DFT results

| Compound | Space group | Case | Method | Volume [Å³/atom] | experimental value |
|---|---|---|---|---|---|
| Al4P3As | I-42m, no. 121 | -0.5% equibiaxial strain in (001) | GFN1-xTB (tight binding) | 21.3 | - |
| Ta3Nb3C2N4 | Cm, no. 8 | +1% equibiaxial strain in (001) | PET-OMat-S (machine-learned potential) | 11.1 | - |
| HfPt3Si4 | Pm, no. 6 | uniaxial strain ∥ [100]: +2.4% | r²SCAN | 16.1 | - |
| MgLu2O4 | I4/mmm, no. 139 | - | PBEsol | 11.4 | - |
| Ta2Se3 | P21/m, no. 11 | - | r²SCAN | 20.4 | - |
| BiSbS3 | R3m | +3% uniaxial strain along [1-100] | MACE-MPA-0+D3(BJ) (machine-learned potential) | 24.9 | - |
| K3Gd3AlAs4 | P63mc, no. 186 | - | PBE+U | 28.8 | - |
| Cd3SeTe2 | Immm, no. 71 | - | PET-OMat-S (machine-learned potential) | 27.2 | - |
| Cs4MnAs2Cl12 | R-3m, no. 166 | uniaxial strain ∥ [1-100]: +1.5% | PBEsol | 28.8 | - |
| AlBN2 | Pmm2, no. 25 | pressurized to 1.5 GPa | r²SCAN+rVV10 | 10.4 | - |
| cubic perovskite BaFeO3 | - | -0.5% equibiaxial strain in (001) | PBE | 12.4 | unstrained BaFeO3 (R3m): volume 13.08 Å³/atom (293 K, diffraction) |
| Al5InWO12 | P1, no. 1 | +0.5% equibiaxial strain in (001) | PBE | 10.0 | - |
| zinc-blende SiGe | F-43m, no. 216 | +2.4% equibiaxial strain in (110) | PET-OMAD-S (machine-learned potential) | 22.0 | - |
| LaYSc2O6 | R32, no. 155 | pressurized to 2 GPa | PBE | 12.9 | - |
| InGaAsSb | P3m1, no. 156 | - | PET-OMat-S (machine-learned potential) | 30.2 | - |
| Zn4S3Se | P3m1, no. 156 | - | RPBE | 21.8 | - |
| NaLiFe2Bi2 | P4mm, no. 99 | - | MACE-MPA-0 (machine-learned potential) | 22.4 | - |
| WMo2CrN4 | P3m1 | -4.5% uniaxial strain along [0001] | PET-OMat-S (machine-learned potential) | 9.5 | - |
| BaPbHf2O6 | P4/mmm | -2.4% biaxial strain in the (001) plane | PBEsol | 13.6 | - |
| Ti5Nb2N7 | C2/m, no. 12 | C2/m atomic arrangement with 38% mixed pairs | LDA | 9.5 | - |
| SnGeSi2O8 | Imm2, no. 44 | pressurized to 10 GPa | PBEsol | 9.0 | - |
| Sb4S3Te3 | C2/m | +2% biaxial strain in the (001) plane | MACE-MPA-0+D3(BJ) (machine-learned potential) | 29.3 | - |
| Li2Ag4O3 | P-3m1 | at 4 GPa | SevenNet-0 (machine-learned potential) | 13.0 | - |
| Cd2Zn2Se2TeS | P3m1, no. 156 | - | PBEsol | 25.6 | - |
| Sn2Si3 | Cm, no. 8 | +1% equibiaxial strain in (001) | r²SCAN | 25.7 | - |
| Si2GeSn | Cm | - | MACE-MPA-0 (machine-learned potential) | 24.5 | - |
| MnGe2 | I4/mcm, no. 140 | - | CHGNet 0.3.0 (machine-learned potential) | 14.5 | - |
| SrCoTeO2 | P4/mmm, no. 123 | - | PET-OMat-S (machine-learned potential) | 18.8 | - |
| BaPd2PAs | P4mm, no. 99 | - | PET-OMat-S (machine-learned potential) | 22.0 | - |
| WMoN2 | P-6m2 | - | PBEsol | 9.9 | - |
| zinc-blende TaN | - | - | optB88-vdW | 13.5 | TaN (P6/mmm): volume 11.31 Å³/atom (diffraction) |
| MgSn2ZnO4 | Pmmm, no. 47 | - | MACE-MPA-0 (machine-learned potential) | 13.7 | - |